With r2SCAN meta-GGA, we obtain for MnP-type CoAs a V/N of 13.1 Å3/atom. In experiments on it, the volume is 13.52 Å³/atom (diffraction).

With MACE-MPA-0 (machine-learned potential), we obtain for CdCoO2 [P-4m2] (+0.5% uniaxial strain along [110]) a V/N of 14.4 Å3/atom.

With DFT (PBEsol), we obtain for HfVS4 [P-4m2] a V/N of 18.0 Å3/atom.

With r2SCAN meta-GGA, we obtain for Na2CsScF6 [I4/m] a V/N of 18.5 Å3/atom.